Computed values

compound  symmetry  case  functional  remark  highest zone-center phonon [cm⁻¹]  observed
tetragonal ZrNbGe2Sb2  #99  biaxial ε∥ = -1%, (001) plane  r2SCAN  without LO-TO splitting  244  -
2H-tantalum disulfide  -  [11-20] axis strained uniaxially by +3%  r2SCAN+D3(BJ)  without LO-TO splitting  405  unstrained TaS2 (2H, P63/mmc): highest zone-centre phonon = 404 cm⁻¹ (single crystal, 300 K, Raman spectroscopy)
rhombohedral discandium carbide (Sc2C)  #166  -  r2SCAN  without LO-TO splitting  476  -
tetragonal Ta4ZrRh  #123  -  PET-OMat-S (machine-learned potential)  without LO-TO splitting  183  -